Simulation summary

crystal	space group	system	method	remark	result	measured
InAlCTe	R3m, no. 160	-	MACE-MPA-0 (machine-learned potential)	doubtful: it relaxed to a cell whose proportions differ from the given one's by over 8%	shear modulus (Hill average) 18.65 GPa; Young's modulus (Hill average) 50.90 GPa; elastic constant C11 98.26 GPa; elastic constant C12 38.07 GPa; elastic constant C13 53.19 GPa; elastic constant C33 80.13 GPa	-
hexagonal LaCl₃	-	(0001)-oriented surface, film 6.5 angstroms in thickness	GGA-PBEsol	-	theoretical smallest direct gap 3.837 eV	bulk LaCl3 (P63/m): band gap 7.0 eV
YScSi₂O₇	C2/m, no. 12	neutral silicon self-interstitial, 44-atom supercell, referenced to the pure elements	GGA-PBEsol	-	formation energy 4.39 eV	-
Ru₂B₃	P6₃/mmc, no. 194	(101̄0)-oriented surface, film 10.0 angstroms in thickness	PET-MAD-S 1.6 (machine-learned potential)	-	surface energy 2.85 J/m2	-
BiSb3Te6	Cm	sheet, 1 layer	PBE+D3	-	ionization energy 4.96 eV	-
Li₂TaNbO₆	R3, no. 146	-	PET-OMat-S (machine-learned potential)	-	bulk modulus 114 GPa	-
SrCdF₄	R3̄m, no. 166	(112̄0)-oriented surface, film 7.9 angstroms in thickness	GGA-PBEsol	-	electron affinity 2.70 eV	-
TiV3Al2C2	P3m1	-	GGA-PBEsol	-	density of states within about 0.4 eV of the Fermi level 0.503 states/eV per atom	-
BaSeS	Cc	(010) surface, 7.4 Å film	SevenNet-0+D3(BJ) (machine-learned potential)	-	surface energy 0.65 J/m2	-
MoSeTe	P63mc	-	MACE-MPA-0+D3(BJ) (machine-learned potential)	without LO-TO splitting	highest zone-center phonon frequency 305 cm-1	-
La₃Ti₂AlO₉	P3̄m1, no. 164	-	GGA-PBE	-	density of states within about 0.4 eV of the Fermi level 0.389 states/eV per atom; spin polarisation near the Fermi level 12.66 %; largest spin moment on one atom 0.328 μB	-
NaNbSeS	P6̄m2, no. 187	(112̄0)-oriented surface, film 3.4 angstroms in thickness	GGA-PBE	doubtful: it includes the strain energy of another functional's geometry	surface energy 0.84 J/m2	-